First-principles data

chalcopyrite ZnSnAs2 in I-42d, -0.8% uniaxial strain along [001] | DFT-HSE06 | atomic volume: 25 A^3/atom [measured: unstrained ZnSnAs2 (I-42d): volume 25.04 Å³/atom (diffraction)]